With HSE06, we obtain for La3YBi4 in Cmmm (+2.25% shear strain between [100] and [001]) a lowest zone-centre optic mode frequency (negative when imaginary) of 46.93 cm-1.
Calculations on α-lead(IV) oxide in Pbcn (under uniaxial strain of +0.5% in the [100] direction) with PET-OMAD-S+D3(BJ) (machine-learned potential) yield a lowest zone-centre optic mode frequency (negative when imaginary) of 68.21 cm-1.
Calculations on KHS (potassium hydrogen sulfide) in P21/m with r2SCAN (remark: without LO-TO splitting) yield a highest Γ-point phonon frequency of 2652 cm-1.
With PBEsol, we obtain for CuSnPTe in R3m an elastic Debye temperature θD of 213.8 K.
Calculations on NbRu3Si4 in R3 with MACE-MPA-0 (machine-learned potential) (remark: without LO-TO splitting) yield a highest Γ-point phonon frequency of 393 cm-1.
With PET-MAD-S 1.6 (machine-learned potential), we obtain for CsKLuInCl6 in R3 an elastic stiffness constant C44 of 5.84 GPa, a Poisson's ratio (Voigt–Reuss–Hill average) of 0.344, a longitudinal acoustic velocity (polycrystalline average) of 2.626 km s⁻¹, a transverse acoustic velocity vT in polycrystalline form of 1.282 km s⁻¹ and an elastic Debye temperature θD of 133.1 K.
With PET-OMAD-S+D3(BJ) (machine-learned potential), we obtain for ordered Cs1.5Rb0.5PdTeSe in P1 a B0 of 29 GPa.
With SCAN+rVV10, we obtain for AuIn2LuO6 in P-1 a cell volume per atom of 12.5 Å³ per atom.
Calculations on Cd2MgOS3Zn in Pm with HSE06 yield a calculated VBM–CBM gap of 1.60 eV.
With PET-MAD-S 1.6 (machine-learned potential), we obtain for AgGaSc in P-6m2 (uniaxially strained by +1.5% along [1-100], zero transverse strain) (remark: without LO-TO splitting) a highest Γ-point phonon frequency of 200 cm-1.
Measurements on LiZnP (F-43m) find a volume of 16.08 Å³/atom (diffraction). With LDA, we obtain for LiZnP (lithium zinc phosphide) in F-43m a cell volume per atom of 14.7 Å³ per atom.
Calculations on Ba4SnSiTe8 in Pm with r2SCAN yield a Te-site bond distance averaged over the first neighbor shell of 2.626 Å.
With PBEsol, we obtain for ordered Pd3Te0.5Se1.5 in R3 a formation energy of -0.32 eV atom⁻¹.
Calculations on Ti3Zn in I4/mmm with PBEsol yield a lowest zone-centre optic mode frequency (negative when imaginary) of 170.0 cm-1, a phonon-limited in-plane resistivity ρab at 300 K of 48.07 μΩ·cm, a phonon-limited electrical resistivity ρc at 300 K of 55.11 μΩ·cm, an EPC constant λ of 0.388 and an electron mean free path λ (300 K) of 3.630 nm.
Calculations on CuMgP in P4/nmm with PBEsol yield a B0 of 101 GPa.
Measurements on MgTe (P63mc) find a volume of 32.42 Å³/atom (diffraction). With PET-OMat-S+D3(BJ) (machine-learned potential), we obtain for MgTe in R-3m a cell volume per atom of 31.8 Å³ per atom.